r2SCAN meta-GGA run on tetragonal Bi in I4/mmm, no. 139 finished: N(E) within ~0.2 eV of EF = 0.639 states/eV per atom, ⟨vF⟩ = 13.84 10⁵ m/s
r2SCAN meta-GGA run on tetragonal La2RhGa4Ge2 in I4/mmm, no. 139 finished: D_calc = 7.004 g/cm3, average distance from each atom to its closest neighbor = 2.747 Å, length of lattice vector a = 4.369 Å, c lattice constant = 20.00 Å, ⟨d⟩ from the Ga site to its 11 NNs = 2.919 Å
r2SCAN meta-GGA run on orthorhombic CuNiSn8 in C222, no. 21 (remark: doubtful) finished: N(E) within ~0.2 eV of EF = 0.369 states/eV per atom
HSE03 run on Fe3Pt4Cu in P4/mmm finished: volume per atom = 14.0 A^3/atom
rev-vdW-DF2 run on cubic SiS2 in Pa-3, no. 205 finished: ΔEf = -0.32 eV/atom [experiment: SiS2 (Ibam): formation enthalpy -250.6 kJ/mol, or -0.8658 eV/atom (298 K)]
MACE-MPA-0 (machine-learned potential) run on orthorhombic WTaTe4 in Cmm2, no. 35 (remark: doubtful: it includes the strain energy of another functional's geometry) finished: ΔEf = -0.22 eV/atom
rVV10 run on rhombohedral As2SeTe2 in R-3m, no. 166 (remark: doubtful: the gap is so narrow that the bands may be inverted) finished: hole eff. mass (directional harmonic avg.) = 0.163 m0
r2SCAN meta-GGA run on FeB4 in Pnnm, -3% biaxial strain in the (001) plane finished: theoretical E_gap = 0.00 eV [experiment: unstrained FeB4 (Pnnm): band gap 0 eV (a metal, no gap)]
DFT (PBEsol) run on orthorhombic Ag4Sn2BiSb in F222, no. 22 finished: N(E) within ~0.2 eV of EF = 0.458 states/eV per atom
HSE06 hybrid DFT run on tetragonal RbMg4PAs2 in P4/mmm, no. 123, keeping the CsMg4PAs2 lattice finished: theoretical Eg (direct) = 2.163 eV
r2SCAN meta-GGA run on La5Pb2O12 in C2/m finished: N(E) within ~0.4 eV of EF = 0.961 states/eV per atom
DFT-LDA run on ZrNb5Ir2 in P-4m2 finished: N(E) within ~0.2 eV of EF = 0.659 states/eV per atom